Computed values

formula  space group  case  theory  remark  result  observed
ScB3N4  P-6m2  -  PBE+D3(BJ)  -  crystallographic density Dx 2.535 g/cm^3; mean nearest-neighbour distance 1.657 Å; unit cell dimension a 2.870 Å; length of lattice vector c 12.25 Å; average distance from the Sc site to its 3 nearest neighbors 1.657 Å  -
Na2MgPb  P6_3/mmc  -  PW91  doubtful: it includes the strain energy of another functional's geometry  heat of formation -0.17 eV per atom  -
Mo2SSe3  -  freestanding sheet  HSE06@PBE  -  computed band gap 2.10 eV  -
Sc3V3Tl2C2  P-4m2  -  LDA  -  computed band gap 0.00 eV  -
FePd3PtNi3  P-4m2  -  r2SCAN  -  mean density of states in a window of roughly ±0.2 eV centred on EF 0.777 states/eV per atom; spin polarization near the Fermi level -58.92 %; highest spin moment of any atom 3.297 Bohr magnetons  -
HfZr2Se6  C2/m  -  PBE+D3(BJ)  -  shortest Hf–X distance (X in the first shell) 2.664 Å; longest Hf–neighbour distance in the first coordination sphere 2.669 Å  -
Ba3TaTi2O9  P4/mmm  at 6 GPa  r2SCAN  -  atomic volume 12.8 Å3/atom  -
Rb4RhAuC4  P-3m1  -  MACE-MPA-0 (machine-learned potential)  -  bulk modulus K 35 GPa  -
HfTiO4  I4_1md  (001) plane strained biaxially by +2.25%, remaining dimensions unchanged  PBEsol  -  mean nearest-neighbour distance 1.984 Å; longest Ti–neighbour distance in the first coordination sphere 2.093 Å  -
ScIn3N4  P-43m  -  PBEsol  -  crystallographic density Dx 6.093 g/cm^3; mean nearest-neighbour distance 2.119 Å; unit cell dimension a 4.951 Å; average distance from the In site to its 4 nearest neighbors 2.162 Å  -
Gd3Pt2Ga9  Immm  -  PBE+U  -  atomic volume 19.1 Å3/atom  -
LaRh2InPb  I4mm  -  PBEsol  -  atomic volume 22.3 Å3/atom  -
WMoS4  -  freestanding sheet  PBEsol  -  conduction band minimum below the vacuum level 4.04 eV  -
Li2SbNbO6  R-3  ε_[11-20] = -2%, uniaxial  HSE06@PBE  -  computed band gap 4.75 eV  -
In2GaSb3  Cmc2_1  -  PET-OMat-S+D3(BJ) (machine-learned potential)  -  atomic volume 32.8 Å3/atom  -
Ga3AlN4  R-3m  -0.75% biaxial strain in the (0001) plane  GFN1-xTB (tight binding)  -  atomic volume 10.8 Å3/atom  -
CuGaI4  P2/m  -  PBE+D3(BJ)  -  heat of formation -0.54 eV per atom  -
HfCoNiSi2  I-4m2  -1.5% biaxial strain in the (100) plane  PBEsol  -  length of lattice vector c 9.485 Å; crystallographic density Dx 9.072 g/cm^3; mean nearest-neighbour distance 2.339 Å; shortest Co–X distance (X in the first shell) 2.213 Å; longest Co–neighbour distance in the first coordination sphere 2.227 Å; out-of-plane strain normal to (100) 1.515 %  -
Li2NbBiO6  R-3  +3% uniaxial strain along [0001]  PET-OMAD-S (machine-learned potential)  -  atomic volume 11.3 Å3/atom  -
NaLiC2  C2/c  -  PBE  -  shortest Li–X distance (X in the first shell) 2.207 Å; longest Li–neighbour distance in the first coordination sphere 2.402 Å  -
Pb3HfTi2O9  Cmmm  -  r2SCAN  doubtful  directional harmonic mean hole mass ⟨1/mh*⟩⁻¹ 0.484 m₀  -
KYCdN2  P-4m2  -  PET-MAD-S 1.6 (machine-learned potential)  without LO-TO splitting  highest-frequency Γ mode without LO–TO splitting 412 cm-1  -
PdCo3Ge2Si2  Pm  -  SevenNet-0 (machine-learned potential)  without LO-TO splitting  highest-frequency Γ mode without LO–TO splitting 369 cm-1  -
MgHf2O5  Cmcm  -  PBE  doubtful  directional harmonic mean hole mass ⟨1/mh*⟩⁻¹ 1.043 m₀  -
MgLa2O4  I4/mmm  ε_[110] = +1.6%, uniaxial  PBE+rVV10L  -  me* 0.58 m₀  -
pyrite-type GeO2  -  under 3 GPa pressure  PBEsol  -  computed lowest direct band-gap energy E_dir 1.286 eV  GeO2 (rutile, P42/mnm) at ambient pressure: band gap = 4.6 eV (single crystal, spectroscopic ellipsometry)
TiSiC2  P3m1  +1% biaxial strain in the (0001) plane  PBEsol  -  unit cell dimension a 3.214 Å; length of lattice vector c 15.75 Å; crystallographic density Dx 3.535 g/cm^3; mean nearest-neighbour distance 1.939 Å; shortest C–X distance (X in the first shell) 1.857 Å; longest C–neighbour distance in the first coordination sphere 2.070 Å  -
Co2Pd2SiGe  P-6m2  at 4 GPa  MACE-MPA-0 (machine-learned potential)  -  atomic volume 12.6 Å3/atom  -
LuAlO3  C2/m  -  MACE-MPA-0 (machine-learned potential)  -  heat of formation -3.38 eV per atom  -
WMo  Ama2  -  PBEsol  -  longest Mo–neighbour distance in the first coordination sphere 3.083 Å  -
TaMoSeTe3  -  freestanding sheet, in-plane uniaxial ε = +2%, ⊥ shortest lattice translation, other dimensions kept constant  LDA+SOC  doubtful  electron work function 5.20 eV  -
TaWTe4  P-6m2  -  PBE  doubtful: it includes the strain energy of another functional's geometry  heat of formation -0.19 eV per atom  -